Computed values

IrRuGe in P-62m by SevenNet-l3i5 (machine-learned potential) (remark: doubtful: the cell is unstable against strain in DFT) → elastic constant C44 59.67 GPa, Poisson's ratio (Hill average) 0.410, longitudinal speed of sound in a polycrystal 4.601 km/s, transverse speed of sound in a polycrystal 1.796 km/s, elastic Debye temperature 246.7 K
tetragonal Mn4Al3Si in P4/mmm by PET-OMat-S (machine-learned potential) → elastic constant C44 107.2 GPa, Poisson's ratio (Hill average) 0.334, longitudinal speed of sound in a polycrystal 6.452 km/s, transverse speed of sound in a polycrystal 3.223 km/s, elastic Debye temperature 466.3 K
rhombohedral NaPSe2 in R-3m by PET-OMat-S (machine-learned potential) → elastic constant C44 22.43 GPa, Poisson's ratio (Hill average) 0.239, longitudinal speed of sound in a polycrystal 4.363 km/s, transverse speed of sound in a polycrystal 2.555 km/s, elastic Debye temperature 300.4 K
trigonal CoAu2In2 in P3m1 by PET-OMat-S (machine-learned potential) → elastic constant C44 32.90 GPa, Poisson's ratio (Hill average) 0.381, longitudinal speed of sound in a polycrystal 3.152 km/s, transverse speed of sound in a polycrystal 1.384 km/s, elastic Debye temperature 172.4 K
rhombohedral MgLu2IrO6 in R-3 by SevenNet-l3i5 (machine-learned potential) → elastic constant C44 39.92 GPa, Poisson's ratio (Hill average) 0.311, longitudinal speed of sound in a polycrystal 4.426 km/s, transverse speed of sound in a polycrystal 2.316 km/s, elastic Debye temperature 336.2 K
rhombohedral Hg2Zn3S5 in R3m by PET-MAD-S 1.6 (machine-learned potential) → elastic constant C44 18.78 GPa, Poisson's ratio (Hill average) 0.346, longitudinal speed of sound in a polycrystal 4.091 km/s, transverse speed of sound in a polycrystal 1.986 km/s, elastic Debye temperature 237.1 K
trigonal LaMnSbO6 in P312 by MACE-MPA-0 (machine-learned potential) → elastic constant C44 54.39 GPa, Poisson's ratio (Hill average) 0.321, longitudinal speed of sound in a polycrystal 6.073 km/s, transverse speed of sound in a polycrystal 3.121 km/s, elastic Debye temperature 437.4 K
tetragonal CdO in P42/mnm by PBEsol → elastic constant C44 13.76 GPa, Poisson's ratio (Hill average) 0.430
tetragonal Fe4HfSi3 in P4/mmm by SevenNet-0 (machine-learned potential) → elastic constant C44 84.05 GPa, Poisson's ratio (Hill average) 0.381, longitudinal speed of sound in a polycrystal 6.517 km/s, transverse speed of sound in a polycrystal 2.863 km/s, elastic Debye temperature 423.5 K
CuTlSe2 in P-4m2 by PBEsol → elastic constant C44 26.56 GPa, Poisson's ratio (Hill average) 0.352, longitudinal speed of sound in a polycrystal 3.383 km/s, transverse speed of sound in a polycrystal 1.619 km/s, elastic Debye temperature 184.8 K
Ba2PdSe in R-3m by MACE-MPA-0 (machine-learned potential) → elastic constant C44 18.06 GPa, Poisson's ratio (Hill average) 0.281, longitudinal speed of sound in a polycrystal 3.214 km/s, transverse speed of sound in a polycrystal 1.775 km/s, elastic Debye temperature 177.7 K
trigonal Ba2SrBi2 in P-3m1 by PET-OMat-S+D3(BJ) (machine-learned potential) → elastic constant C44 12.87 GPa, Poisson's ratio (Hill average) 0.324, longitudinal speed of sound in a polycrystal 2.557 km/s, transverse speed of sound in a polycrystal 1.304 km/s, elastic Debye temperature 123.1 K
hexagonal Mg2NiAl3 in P63/mmc by PET-OMat-S (machine-learned potential) → elastic constant C44 44.96 GPa, Poisson's ratio (Hill average) 0.280, longitudinal speed of sound in a polycrystal 6.492 km/s, transverse speed of sound in a polycrystal 3.591 km/s, elastic Debye temperature 468.6 K
tetragonal TaZnAl2 in I-4m2 by PET-OMat-S (machine-learned potential) → elastic constant C44 92.53 GPa, Poisson's ratio (Hill average) 0.225, longitudinal speed of sound in a polycrystal 5.391 km/s, transverse speed of sound in a polycrystal 3.210 km/s, elastic Debye temperature 421.3 K
cubic BaSrAuSb in F-43m by PBEsol → elastic constant C44 17.20 GPa, Poisson's ratio (Hill average) 0.280, longitudinal speed of sound in a polycrystal 3.050 km/s, transverse speed of sound in a polycrystal 1.687 km/s, elastic Debye temperature 177.4 K
chalcopyrite BeSiAs2 by r²SCAN → elastic constant C44 77.74 GPa, highest zone-centre vibration of the computed cell 554.6 cm⁻¹, Poisson's ratio (Hill average) 0.198, longitudinal speed of sound in a polycrystal 6.431 km/s, transverse speed of sound in a polycrystal 3.947 km/s, elastic Debye temperature 486.3 K
scheelite-type BaMoO4 by r²SCAN → elastic constant C44 28.99 GPa, highest zone-centre vibration of the computed cell 902.0 cm⁻¹, Poisson's ratio (Hill average) 0.321, longitudinal speed of sound in a polycrystal 4.476 km/s, transverse speed of sound in a polycrystal 2.296 km/s, elastic Debye temperature 299.2 K; vs experiment: Debye temperature = 295 K (calorimetric, relaxation calorimetry at very low temperatures)
tetragonal Mg3BN3 in P4/mmm by PET-OMat-S (machine-learned potential) → elastic constant C44 35.95 GPa, Poisson's ratio (Hill average) 0.287
rock-salt SnAs in Fm-3m, at 1 GPa by PBEsol → elastic constant C44 22.93 GPa, Poisson's ratio (Hill average) 0.297, longitudinal speed of sound in a polycrystal 4.274 km/s, transverse speed of sound in a polycrystal 2.295 km/s, elastic Debye temperature 268.1 K; vs experiment: SnAs (Fm-3m) at ambient pressure: Debye temperature = 235 K (calorimetric)
tetragonal Ag2ScBSe4 in I-4 by MACE-MPA-0 (machine-learned potential) → elastic constant C44 12.07 GPa, Poisson's ratio (Hill average) 0.399, longitudinal speed of sound in a polycrystal 3.678 km/s, transverse speed of sound in a polycrystal 1.510 km/s, elastic Debye temperature 176.6 K
GdPt5Al2 in I4/mmm by PET-OMat-S (machine-learned potential) → elastic constant C44 78.70 GPa, Poisson's ratio (Hill average) 0.325, longitudinal speed of sound in a polycrystal 4.103 km/s, transverse speed of sound in a polycrystal 2.091 km/s, elastic Debye temperature 275.4 K
rhombohedral Be2Mg2SeTe3 in R3m by PET-OMat-S (machine-learned potential) → elastic constant C44 11.07 GPa, Poisson's ratio (Hill average) 0.320, longitudinal speed of sound in a polycrystal 4.077 km/s, transverse speed of sound in a polycrystal 2.099 km/s, elastic Debye temperature 234.5 K
rhombohedral VCr3S6 in R-3 by MACE-MPA-0 (machine-learned potential) (remark: not the ground state) → elastic constant C44 47.16 GPa, highest zone-centre vibration of the computed cell 307.0 cm⁻¹, Poisson's ratio (Hill average) 0.214, longitudinal speed of sound in a polycrystal 5.767 km/s, transverse speed of sound in a polycrystal 3.478 km/s, elastic Debye temperature 438.9 K
rhombohedral In5Al2Sb7 in R3m by PBEsol → elastic constant C44 20.01 GPa, Poisson's ratio (Hill average) 0.286, Vickers hardness (empirical estimate) 3.393 GPa, longitudinal speed of sound in a polycrystal 3.756 km/s, transverse speed of sound in a polycrystal 2.055 km/s, elastic Debye temperature 212.7 K